rVV10 run on triclinic C₁₀H₁₆N₂O₈Pd (space group P1), at 1 GPa finished: average volume per atom = 8.2 A^3/atom; vs lab value: C10H16N2O8Pd (P1) at ambient pressure: volume 8.65 Å³/atom (200 K, diffraction)